First-principles data

When a neutral Sc antisite on the Bi site in ScBiO2S (P-6m2, No. 187) (30-atom supercell, referenced to the pure elements) is calculated with r2SCAN, the defect formation energy is -6.0 eV.
When a neutral Mg antisite on the Zr site in Mg2Zr3O8 (P63mc, No. 186) (periodic cell with 26 atoms) is calculated with r2SCAN, the mean outward NN displacement Δr around the defect is 0.017 Å and the maximum change in position of a host atom is 0.286 Å.
We ran MACE-MPA-0 (machine-learned potential) on Sr2NiMoO6 (I4/m) (remark: not the ground state) and found that its average volume per atom is 13 Å³ per atom. Experiment gives it a volume of 12.16 Å³/atom (diffraction).
When ordered ZnSn0.5Si0.5N2 (Pc, No. 7) is calculated with PW91, the directionally averaged hole effective mass (harmonic mean) is 0.519 m₀.
We ran PBE+D3(BJ) on Zn at the Ga position (site 3 of 4) in ordered In0.2Ga0.8Sb (Cm, No. 8) (1 out of 12) (remark: doubtful: it includes the strain energy of another functional's geometry) and found that its substitutional energy is 0.4 eV.
When the (001) surface of pyrite-type PtBi2 (t_film = 10.1 Å) is calculated with PBEsol, the mean density of states in a window of roughly ±0.2 eV centred on EF is 0.435 states/eV per atom.
We ran PBEsol on Hf at the Nb position in sulvanite Cu3NbSe4 (1 out of 4) and found that its substitutional energy is -0.1 eV.
When CuInGe2O6 (R3, No. 146) is calculated with MACE-MPA-0 (machine-learned potential), the bulk modulus B is 134 GPa.